Computed values

When zinc-blende GaP (F-43m) is calculated with PBE, the density is 4.012 g/cm³, the mean distance to the nearest neighbour is 2.383 Å, the lattice constant a is 5.504 Å and the mean distance from the Ga site to its 4 nearest neighbours is 2.383 Å. Experiment gives it a density of 4130 kg/m³ (cubic -43m) and a = 5.45 Å (300 K). We ran PBEsol on PdSi (P213) and found that its density is 7.976 g/cm³, its mean distance to the nearest neighbour is 2.556 Å, its lattice constant a is 4.820 Å and its mean distance from the Pd site to its 13 nearest neighbours is 2.768 Å. When PdSi (MnP type, Pnma) is measured, the density is 7.62 g/cm³ (X-ray density). When Ni5Pd3CoFe3 (Pmm2) is calculated with PBE, the density is 9.380 g/cm³, the mean distance to the nearest neighbour is 2.546 Å, the lattice constant a is 3.661 Å, the lattice constant b is 3.703 Å, the lattice constant c is 10.96 Å and the mean distance from the Pd site to its 12 nearest neighbours is 2.621 Å. When CuNbBr2F (P2/m) is calculated with r2SCAN, the density is 5.416 g/cm³, the mean distance to the nearest neighbour is 2.355 Å, the lattice constant a is 4.101 Å, the lattice constant b is 3.302 Å, the lattice constant c is 7.848 Å and the β of the conventional cell is 104.7 °. When NbZrH4 (R-3m) is calculated with PBEsol, the density is 6.271 g/cm³, the mean distance to the nearest neighbour is 1.971 Å, the lattice constant a is 3.271 Å, the lattice constant c is 16.13 Å and the mean distance from the Zr site to its 8 nearest neighbours is 2.041 Å. We ran PBEsol on γ-Si3N4 (Fd-3m) (+0.8% biaxial strain in the (001) plane) and found that its density is 3.978 g/cm³, its mean distance to the nearest neighbour is 1.808 Å, its shortest distance from N to its first shell of neighbours is 1.782 Å, its longest distance from N to its first shell of neighbours is 1.891 Å and its strain normal to the (001) plane is -0.569 %. Measurements on Si3N4 (cubic spinel, Fd-3m) find a density of 3.93 g/cm³ (approximate, high-pressure phase metastable at ambient pressure). When Pd3Cu3Sn2 (Pmm2) is calculated with PBEsol, the density is 10.45 g/cm³, the mean distance to the nearest neighbour is 2.704 Å, the lattice constant a is 4.372 Å, the lattice constant b is 5.664 Å, the lattice constant c is 4.796 Å and the mean distance from the Pd site to its 12 nearest neighbours is 2.762 Å. We ran PBEsol on NaO (P42/mmc) and found that its density is 2.022 g/cm³, its mean distance to the nearest neighbour is 2.101 Å, its lattice constant a is 4.047 Å, its lattice constant c is 3.910 Å and its mean distance from the Na site to its 4 nearest neighbours is 2.247 Å. Measurements on NaO (hexagonal, P-62m) find a density of 2.6 g/cm³. When GaYSi (P-62m) is calculated with PBEsol, the density is 5.386 g/cm³, the mean distance to the nearest neighbour is 2.596 Å, the lattice constant a is 7.053 Å, the lattice constant c is 4.009 Å and the mean distance from the Si site to its 4 nearest neighbours is 2.689 Å. We ran PBE on Ruddlesden–Popper V2Sr3O7 (I4/mmm) and found that its density is 5.211 g/cm³, its mean distance to the nearest neighbour is 2.103 Å, its lattice constant a is 3.866 Å, its lattice constant c is 20.32 Å and its mean distance from the V site to its 6 nearest neighbours is 1.940 Å. In experiments on it, a = 3.839, c = 20.25 Å (tetragonal, polycrystal, powder X-ray diffraction). We ran PBEsol on hexagonal Y2O3 (P-3m1) and found that its density is 5.660 g/cm³, its mean distance to the nearest neighbour is 2.257 Å, its lattice constant a is 3.637 Å, its lattice constant c is 5.783 Å and its mean distance from the Y site to its 7 nearest neighbours is 2.356 Å. Experimentally, Y2O3 (bcc, Ia-3) has a density of 5.03 g/cm³. We ran r2SCAN on AlGaO3 (R3c) and found that its density is 5.301 g/cm³, its mean distance to the nearest neighbour is 1.880 Å, its lattice constant a is 4.879 Å, its lattice constant c is 13.19 Å and its mean distance from the Ga site to its 6 nearest neighbours is 2.000 Å. When L10 CuAu (P4/mmm) is calculated with PBE, the density is 14.42 g/cm³, the mean distance to the nearest neighbour is 2.725 Å, the lattice constant a is 2.876 Å, the lattice constant c is 3.628 Å and the mean distance from the Au site to its 12 nearest neighbours is 2.775 Å. Experiment gives CuAu (P4/mmm) a = 2.8, c = 3.67 Å (diffraction). Experiment gives CuAu (tetra-auricupride, P4/mmm) a density of 15.03 g/cm³. We ran PBE on CaBa3Sb2O (P4/mmm) and found that its density is 3.959 g/cm³, its mean distance to the nearest neighbour is 2.828 Å, its lattice constant a is 4.875 Å, its lattice constant c is 12.56 Å and its mean distance from the Sb site to its first shell of neighbours is 2.946 Å. We ran PBE on Sn2ZrPbO6 (P4/mmm) and found that its density is 7.048 g/cm³, its mean distance to the nearest neighbour is 2.258 Å, its lattice constant a is 5.933 Å, its lattice constant c is 4.229 Å and its mean distance from the Sn site to its 12 nearest neighbours is 2.975 Å. We ran rev-vdW-DF2 on 1T-MoS2 and found that its density is 5.027 g/cm³, its mean distance to the nearest neighbour is 2.426 Å, its lattice constant a is 3.190 Å, its lattice constant c is 6.000 Å and its mean distance from the S site to its 3 nearest neighbours is 2.426 Å. Experimentally, it has a = 3.19, c = 5.945 Å (single crystal, 293 K, single-crystal X-ray diffraction). Experimentally, MoS2 (molybdenite 2H, P63/mmc) has a density of 4.999 g/cm³ (X-ray density). We ran PBE+D3(BJ) on Ti2S3Se (P3m1) and found that its density is 3.903 g/cm³, its mean distance to the nearest neighbour is 2.430 Å, its lattice constant a is 3.386 Å, its lattice constant c is 11.61 Å and its mean distance from the Ti site to its 6 nearest neighbours is 2.444 Å. When B2NP (P-4m2) is calculated with PBEsol, the density is 3.211 g/cm³, the mean distance to the nearest neighbour is 1.728 Å, the lattice constant a is 2.886 Å, the lattice constant c is 4.134 Å and the mean distance from the B site to its 4 nearest neighbours is 1.781 Å. When CoIr7Ti4 (C2/m) is calculated with PBEsol, the density is 14.65 g/cm³, the mean distance to the nearest neighbour is 2.591 Å, the lattice constant a is 8.584 Å, the lattice constant b is 5.098 Å, the lattice constant c is 8.816 Å and the β of the conventional cell is 110.4 °. When NiPtFe2 (R3m) is calculated with PBEsol, the density is 12.27 g/cm³, the mean distance to the nearest neighbour is 2.509 Å, the lattice constant a is 2.618 Å, the lattice constant c is 24.98 Å and the mean distance from the Fe site to its 12 nearest neighbours is 2.582 Å. When Ba2ZrRuO6 (Fm-3m) is calculated with PBEsol, the density is 6.940 g/cm³, the mean distance to the nearest neighbour is 2.175 Å, the lattice constant a is 8.137 Å and the mean distance from the Zr site to its 6 nearest neighbours is 2.081 Å. We ran PBEsol on Na3LiBr4 (P-43m) and found that its density is 2.564 g/cm³, its mean distance to the nearest neighbour is 2.650 Å, its lattice constant a is 6.351 Å and its mean distance from the Br site to its 4 nearest neighbours is 2.755 Å. When BeS (Fm-3m) is calculated with PBEsol, the density is 2.825 g/cm³, the mean distance to the nearest neighbour is 2.294 Å, the lattice constant a is 4.588 Å and the shortest distance from Be to another atom is 2.294 Å. Experiment gives BeS (ZnS type, F-43m) a density of 2.36 g/cm³. When SnCu3 (Pm-3m) is calculated with PBEsol, the density is 9.252 g/cm³, the mean distance to the nearest neighbour is 2.698 Å, the lattice constant a is 3.815 Å and the mean distance from the Cu site to its 12 nearest neighbours is 2.698 Å. As measured, SnCu3 (orthorhombic Cu3Ti type, Pmmn) has a density of 8.9 g/cm³. When MoCr2ZrN4 (P3m1) (P3m1 order with 6% unlike pairs) is calculated with PBEsol (remark: doubtful: the run may have ended in a false, metastable or unconverged electronic or spin state), the density is 7.722 g/cm³, the mean distance to the nearest neighbour is 2.080 Å, the lattice constant a is 2.810 Å and the lattice constant c is 21.83 Å. When SnSe2 (Fd-3m) is calculated with PBEsol, the density is 5.792 g/cm³, the mean distance to the nearest neighbour is 2.715 Å, the lattice constant a is 10.83 Å and the mean distance from the Se site to its 3 nearest neighbours is 2.715 Å. In experiments on SnSe2 (trigonal, P-3m1), the density is 6.01 g/cm³. We ran PBE+D3(BJ) on Zn2PbI6 (R3m) and found that its density is 5.915 g/cm³, its mean distance to the nearest neighbour is 2.981 Å, its lattice constant a is 4.148 Å, its lattice constant c is 62.14 Å and its mean distance from the Zn site to its 6 nearest neighbours is 2.875 Å. When hexagonal GaN is calculated with PBE, the density is 5.909 g/cm³, the mean distance to the nearest neighbour is 1.968 Å, the lattice constant a is 3.219 Å, the lattice constant c is 5.244 Å and the mean distance from the N site to its 4 nearest neighbours is 1.970 Å. Measurements on GaN (P63mc) find a density of 6.1 g/cm³ (298 K) and a = 3.18, c = 5.166 Å (300 K). When AlVMo (I4mm) is calculated with PBEsol, the density is 6.613 g/cm³, the mean distance to the nearest neighbour is 2.617 Å, the lattice constant a is 3.182 Å, the lattice constant c is 8.624 Å and the mean distance from the V site to its 14 nearest neighbours is 2.838 Å. When Cu2NBr (C2) is calculated with LDA, the density is 6.044 g/cm³, the mean distance to the nearest neighbour is 2.039 Å, the lattice constant a is 4.571 Å, the lattice constant b is 4.571 Å, the lattice constant c is 5.812 Å and the mean distance from the Br site to its 4 nearest neighbours is 2.538 Å. We ran PBE on HfO2 (Pa-3) and found that its density is 9.965 g/cm³, its lattice constant a is 5.196 Å and its mean distance from the Hf site to its 6 nearest neighbours is 2.121 Å. As measured, HfO2 (phase not stated) has a density of 10.2 g/cm³. We ran PBE on GeHf5N8 (Pm) and found that its density is 8.247 g/cm³, its mean distance to the nearest neighbour is 2.006 Å, its lattice constant a is 8.077 Å, its lattice constant b is 3.502 Å, its lattice constant c is 8.569 Å and its β of the conventional cell is 116.5 °.